First-principles data

trigonal Se1 Te1 Ti1 [No. 156] was studied in r²SCAN+rVV10, where its incompressibility equals 33 GPa.
A (001)-oriented surface of orthorhombic CsSnBi intermetallic [No. 36] was studied in r²SCAN, where its specific surface energy equals 0.15 J m⁻².
Co3Pt [Pm-3m] was studied in r²SCAN, where its crystallographic density D$_{x}$ equals 12.64 g cm⁻³, its decomposition energy (negative if stable) equals 31 meV/atom, its E$_{coh}$ per atom equals 5.02 eV/atom and its total DOS at the Fermi energy equals 0.61 per eV per atom.
Within r²SCAN+U, a (10$\bar{1}$1)-oriented surface of rhombohedral thallium nickel indium oxide (Tl$_{3}$Ni$_{4}$InO$_{14}$) [No. 166] (spin-unpolarized) (remark: may be polar) is found to have a specific surface energy of 1.30 J m⁻².
The (102) surface of chalcopyrite CuGaS2 [I-42d] was studied in r²SCAN, where its specific surface energy equals 0.61 J m⁻².
Within optB86b-vdW, triclinic PbC$_{2}$NH$_{8}$I$_{2}$Br [No. 1] is found to have a ΔH$_{f}$ of -0.37 eV/atom.
Within r²SCAN, monoclinic YTc$_{2}$ intermetallic [No. 15] is found to have a total magnetic moment per atom of 0.00 μB per atom.
A (13$\bar{2}$)-oriented surface of monoclinic Mg3 Na3 Sc3 Se8 Te1 [No. 8] was studied in r²SCAN, where its specific surface energy equals 0.51 J m⁻².
A (102)-oriented surface of orthorhombic thorium iridium antimonide (ThIrSb$_{3}$) [No. 57] was studied in r²SCAN, where its specific surface energy equals 0.86 J m⁻².
hexagonal CaMg$_{6}$Zn$_{3}$ intermetallic [No. 186] was studied in r²SCAN, where its crystallographic density D$_{x}$ equals 2.87 g cm⁻³, its decomposition energy (negative if stable) equals 117 meV/atom, its E$_{coh}$ per atom equals 1.69 eV/atom and its total DOS at the Fermi energy equals 0.45 per eV per atom.
monoclinic lutetium iron carbide (Lu$_{9}$Fe$_{5}$C$_{9}$) [No. 11] was studied in r²SCAN (remark: the magnetic order is undecided), where its maximum local moment m$_{max}$ equals 1.95 Bohr magnetons, its magnetisation μ$_{0M}$ equals 0.00 T and its absolute spin polarisation at the Fermi level equals 0.00 %.
A (01$\bar{1}$3)-oriented surface of trigonal magnesium hafnium zirconium nitride (Mg$_{2}$HfZr$_{3}$N$_{6}$) [No. 156] was studied in r²SCAN, where its specific surface energy equals 1.89 J m⁻².
A (310)-oriented surface of orthorhombic Ge2 O6 Ti1 [No. 58] was studied in r²SCAN, where its ionisation energy equals 8.07 eV.
tetragonal scandium niobium phosphide (Sc$_{4}$NbP$_{5}$) [No. 139] was studied in r²SCAN, where its shear modulus μ equals 76 GPa and its modulus of elasticity equals 186 GPa.
cubic strontium zinc antimonide (Sr$_{3}$Zn$_{3}$Sb$_{4}$) [No. 220] was studied in HSE06, where its calculated minimum direct band gap equals 0.91 eV.
orthorhombic Mg5 N6 Si2 [No. 21] was studied in HSE06, where its ΔH$_{f}$ equals -0.67 eV/atom.
triclinic Cd3 Mg1 P8 Si4 [No. 1] was studied in HSEsol, of the electrons alone, at long wavelengths, where its optical birefringence equals 0.041 and its refractive index (RI) equals 2.941.
Within phonons alone in r²SCAN, at 300 K, tetragonal GaSn$_{9}$ intermetallic [No. 82] is found to have an electronic mean free path ℓ at T = 300 K calculated with r²SCAN of 12.4 nm.
hexagonal tungsten disulphide (WS$_{2}$) [No. 190] was studied in HSE06+D3, where its mean atomic volume equals 17.5 Å^3/atom. In the lab, WS2 (R3m) shows a volume of 17.74 Å³/atom (diffraction).
rhombohedral thallium antimony ditelluride (TlSbTe$_{2}$) [No. 166] was studied in r²SCAN+rVV10, where its mean atomic volume equals 33.3 Å^3/atom. As measured, it has a volume of 32.93 Å³/atom (diffraction).
Within r²SCAN, rhombohedral lithium palladium telluride (LiPdTe$_{2}$) [No. 166] is found to have a mean atomic volume of 23.4 Å^3/atom.
Within r²SCAN, rhombohedral ordered Hg$_{0.5}$Cd$_{0.5}$Te [No. 160] is found to have a phonon thermal conductivity κ$_{ph}$ in the direction where it is highest, from the Boltzmann equation with r2SCAN at 300 K of 1.43 W m⁻¹ K⁻¹, an average lattice thermal conductivity κ$_{L}$ at 300 K without isotope scattering (Boltzmann transport equation, r2SCAN) of 1.37 W m⁻¹ K⁻¹, a four-phonon (4ph) share of scattering among the phonons responsible for heat transport at 300 K from the Peierls–Boltzmann equation in r2SCAN of 42.0 %, a phonon mean free path at 50% cumulative lattice thermal conductivity at 300 K (BTE, r2SCAN) of 37.7 nm, a lattice thermal conductivity κ$_{a}$ at 300 K from r2SCAN BTE calculations of 1.43 W m⁻¹ K⁻¹ and a b-axis lattice thermal conductivity at 300 K from the Boltzmann transport equation with r2SCAN of 1.43 W m⁻¹ K⁻¹.
tetragonal Mg$_{6}$Pt$_{3}$Sn intermetallic [No. 123] was studied in r²SCAN, where its ΔH$_{f}$ equals -0.59 eV/atom.
Within r²SCAN+U, tetragonal copper magnesium oxide (CuMg$_{5}$O$_{6}$) [No. 123] (remark: the magnetic order is undecided) is found to have a maximum local moment m$_{max}$ of 0.69 Bohr magnetons, a magnetisation μ$_{0M}$ of 0.10 T and an absolute spin polarisation at the Fermi level of 100 %.